First-principles data

Crystal	Space group	Case	Method	Remark	Result	measured
Fe4S3F5	Cmcm	-	PBEsol	not the ground state	density 4.059 g/cm³; mean distance to the nearest neighbour 2.058 Å; lattice constant a 7.143 Å; lattice constant b 7.543 Å; lattice constant c 12.59 Å; mean distance from the S site to its 3 nearest neighbours 2.247 Å	-
Si2GeO6	C222	(001) in-plane biaxial strain of -2%	LDA	-	energy relative to the unstrained cell 4.263 meV/atom; mean in-plane stress, positive in tension -2.219 GPa	-
Ga3AlP3Sb	Pmm2	on the lattice of Ga3AlAs3Sb	r²SCAN	-	mean distance to the nearest neighbour 2.485 Å; mean distance from the P site to its 4 nearest neighbours 2.463 Å	-
SnGeSi4N8	Pm	(001) in-plane biaxial strain of +1.5%	GFN1-xTB (tight binding)	doubtful	hole mass (harmonic mean over directions) 2.239 m_e	-
ZrSnS3Se	P3m1	-	r2SCAN0	-	computed smallest direct gap 2.998 eV	-
VW	Cmmm	+2% biaxial strain in the (001) plane, other dimensions held	PBE	-	density of states at the Fermi level 0.944 states/eV per atom; mean Fermi velocity 4.776 10⁵ m/s; mean in-plane stress, positive in tension 10.14 GPa	-
In4PAsSb2	Ama2	-	PBE	doubtful: it includes the strain energy of another functional's geometry	formation energy -0.1 eV per atom	-
AlTaO4	Pbcn	-	PBE	-	volume 10 Å³ per atom	volume 10.06 Å³/atom (diffraction)
Cd2SeTe	R3m	(0001) in-plane biaxial strain of -3%	Stillinger-Weber (force field)	-	energy relative to the unstrained cell 16.53 meV/atom; mean in-plane stress, positive in tension -2.874 GPa	-
SnS	P63/mmc	-	LDA	-	volume 23 Å³ per atom	SnS (Pnma): volume 24.19 Å³/atom (diffraction)
Cu2ZnPbS4	Pmn21	-	WC	-	density of states within about 0.4 eV of the Fermi level 0.402 states/eV per atom	-
CsCl	Pm-3m	-	LDA	-	mean electronic relative permittivity 3.155	electronic permittivity 2.6 (CsCl type, infrared reflectivity oscillator fit)
Co6GeSi5	Pmm2	uniaxial [001] strain of -2.25%, laterally clamped	PBE	-	density of states within about 0.4 eV of the Fermi level 0.621 states/eV per atom; spin polarisation near the Fermi level -6.89 %; largest spin moment on one atom 0.478 μB	-
V2Cr2O5F7	C2	-	PBE+U	-	net magnetic moment 0.3 μB per atom	-
NbWO4	P21/c	-	PBE	-	lattice constant a 5.027 Å; lattice constant b 5.066 Å; lattice constant c 5.056 Å; density 8.791 g/cm³; mean distance to the nearest neighbour 2.035 Å; β of the conventional cell 91.19 °	-
In4Ga4P5As3	P1	-	PBE	-	computed smallest direct gap 0.296 eV	-